Compound  Space group  Case  Method  Remark  Result  measured
Sr2HfTiO6  Pmm2  -2.4% biaxial strain in the (001) plane  GGA-PBEsol  -  average electron effective mass 0.84 m_e  -
InGaO3  R-3  -1.5% uniaxial strain along [11-20]  GGA-PBE  -  E_strain 1.695 meV/atom; σ (uniaxial, tension positive) -2.956 GPa  -
Pb2TaSnO6  P4/mmm  -  r²SCAN  -  density ρ 9.745 g cm⁻³; nearest-neighbor distance averaged over all atoms 2.186 angstrom; a 5.814 angstrom; unit-cell edge length c 4.084 angstrom; mean Pb-site bond distance (CN = 12) 2.901 angstrom  -
BaSrTi2O6  P4/mmm  -0.5% uniaxial strain along [001]  GGA-PBE  -  a 3.993 angstrom; unit-cell edge length c 7.932 angstrom; density ρ 5.470 g cm⁻³; nearest-neighbor distance averaged over all atoms 2.143 angstrom; d_min(Ba–first shell) 2.824 angstrom; longest Ba bond length in the first coordination shell 2.863 angstrom  -
Cd2SnGeO6  R3  +1.6% biaxial strain in the (0001) plane  GGA-PBE  -  average electron effective mass 0.15 m_e  -
TlCuO  Cmme  -  GGA-PBEsol  -  formation enthalpy -0.4 eV atom⁻¹  -
NbS2  -  atomically thin sheet  GGA-PBEsol  -  workfunction 5.3 eV  -
Ti2W2MoS10  -  atomically thin sheet, on the lattice of Nb2W2MoS10  HSE  -  calculated minimum direct energy gap 0.476 eV  -
berndtite (SnS2)  P-3m1  +1% biaxial strain in the (0001) plane  PBE+D3(BJ)  -  E_strain 2.030 meV/atom; mean in-plane stress σ_∥ (positive = tensile) 1.440 GPa  -
Ti2WVSi4  Pmmm  -  revTPSS  -  DOS near E_F (about ±0.2 eV) 0.563 states/eV per atom  -
GeS2  P42/nmc  -  PBE+D3(BJ)  -  volume 22 Å³ per atom  GeS2 (I-42d): volume 22.88 Å³/atom (diffraction)
Li2AgSn  F-43m  -  MACE-MPA-0 (machine-learned potential)  without LO-TO splitting  highest-frequency Γ mode without LO–TO splitting 321 1/cm  -
PbZnSe2  -  atomically thin sheet, +4.5% biaxial strain in its plane  PBE0@PBE  -  calculated minimum direct energy gap 1.794 eV  -
Hf5S6Se4  Cm  -  rev-vdW-DF2  -  calculated bandgap energy 0.6 eV  HfS1.2Se0.8 (alloy, CdI2-type layered hexagonal, P-3m1): band gap 1.66 eV (300 K, optical absorption)
WS2  P63/mmc  +1.5% uniaxial strain along [1-100]  GFN1-xTB (tight binding)  -  average electron effective mass 0.57 m_e  -
CoF3  R-3c  -  SevenNet-0 (machine-learned potential)  doubtful  volume 14 Å³ per atom  volume 12.09 Å³/atom (diffraction)
K2TaNbO6  P4/mmm  -  GGA-PBE  -  formation enthalpy -2.6 eV atom⁻¹  -
ZrTiCoSi2  I-4m2  -  PET-OMat-S (machine-learned potential)  -  volume 15 Å³ per atom  -
Ta2AuCu  Pmmm  -  GGA-PBE  -  DOS near E_F (about ±0.2 eV) 0.775 states/eV per atom; Fermi-surface average of v_F 4.590 10⁵ m/s  -
AgCu3Mn2F12  Cmmm  -  PBE+U  -  formation enthalpy -2.1 eV atom⁻¹  -
TlGaS2  I4/mcm  on the lattice of TlGaSe2  HSE06@PBE  -  calculated bandgap energy 1.5 eV  unstrained TlGaS2 (monoclinic layered, C2/c): band gap 2.55 eV (10 K)
AuCrO2  C2/m  -  RPBE  -  average electron effective mass 0.79 m_e  -
Ti3Ta3Al2C4  P-3m1  -  r²SCAN  -  formation enthalpy -0.8 eV atom⁻¹  -
MoSSe  P-6m2  -  HSE  -  calculated minimum direct energy gap 1.279 eV  -
Au3Ag2Sn  C2/m  -  GGA-PBE  -  DOS near E_F (about ±0.2 eV) 0.229 states/eV per atom  -
InAlN2  P3m1  -  DFT-LDA  -  average electron effective mass 0.12 m_e  -
Ba2Co5Si4  Cmce  -  GGA-PBE  -  net magnetization 0.0 μB/atom  -
Na8SeS3  Pm-3m  -  GGA-PBE  -  density ρ 2.036 g cm⁻³; nearest-neighbor distance averaged over all atoms 2.867 angstrom; a 6.640 angstrom; mean Na-site bond distance (CN = 10) 3.142 angstrom  -
HgBiO2  P21/m  -  PBE+D3  -  DOS near E_F (about ±0.2 eV) 0.096 states/eV per atom  -
Hf2Zr3O10  I4/mmm  +1% biaxial strain in the (001) plane  GGA-PBEsol  -  volume 11 Å³ per atom  -
Ga4TeSe2S  R3m  +2.4% biaxial strain in the (0001) plane  PBE+D3(BJ)  doubtful: the gap is so narrow that the bands may be inverted  average electron effective mass 0.09 m_e  -
Ta5W3  Im-3m  -  EAM (force field)  -  G_H 91.85 GPa; Young's modulus (Voigt–Reuss–Hill average) 243.1 GPa; second-order elastic constant C11 322.1 GPa; second-order elastic constant C12 182.9 GPa; second-order elastic constant C44 110.6 GPa  -